Crystal; Symmetry; System; experimental value; Theory; Remark; Result
zinc-blende cadmium telluride; -; -1.5% biaxial strain in the (001) plane; -; Stillinger-Weber (force field); -; "E_strained − E_unstrained 2.312 meV/atom; avg. in-plane stress (+ = tension) -0.728 GPa"
zinc-blende cadmium sulfide; -; +0.75% biaxial strain in the (110) plane; -; LDA; -; "E_strained − E_unstrained 0.674 meV/atom; avg. in-plane stress (+ = tension) 0.729 GPa"
TaMo; No. 129; on the lattice of WMo; -; PBEsol; -; "basal-plane ρλ 6.572 10⁻¹⁶ Ω m²; out-of-plane (c-axis) ρλ product 7.298 10⁻¹⁶ Ω m²"
potassium tantalate; No. 221; -; electron mass = 0.8 m_e (perovskite, density-of-states, Seebeck coefficient); PBE; -; electron band mass 0.40 m_0
fluorite-type lanthanum dihydride; No. 225; -; bulk modulus = 66.7 GPa (at room temperature, by high-pressure x-ray diffraction); PBEsol; -; incompressibility 67 GPa
InBN2; No. 115; -0.5% biaxial strain in the (110) plane; -; GW (G0W0@PBE); -; calculated energy gap 1.6 eV
MgZnO2; No. 187; -; Mg0.5Zn0.5O (alloy): band gap = 4.5 eV (film, metastable solid solution); GW (G0W0@PBEsol); -; calculated energy gap 3.0 eV
Heusler HfCu2Al; Fm-3m; -; -; PBEsol; without LO-TO splitting; highest optical phonon frequency at Γ 263 cm⁻¹
YInN2; No. 115; -; -; PBE; -; calculated energy gap 0.5 eV
ScInN2; No. 166; -; -; PBEsol+SOC; doubtful: it includes the strain energy of another functional's geometry; formation energy per atom -0.9 eV atom⁻¹
face-centered cubic silver; -; at 5 GPa; Ag (Fm-3m) at ambient pressure: volume = 17.06 Å³/atom (diffraction); PBE+D3(BJ); -; average volume per atom 16 Å^3/atom
OsS2; Pnnm; -; -; PBEsol; -; "Hill-averaged shear modulus G_H 128.4 GPa; E_Hill 315.1 GPa; Poisson's ratio (Voigt–Reuss–Hill average) 0.227; isotropic aggregate V_P 6.267 km/s; transverse wave speed c_T in a polycrystalline solid 3.726 km/s; Debye temperature derived from elastic moduli 495.7 K"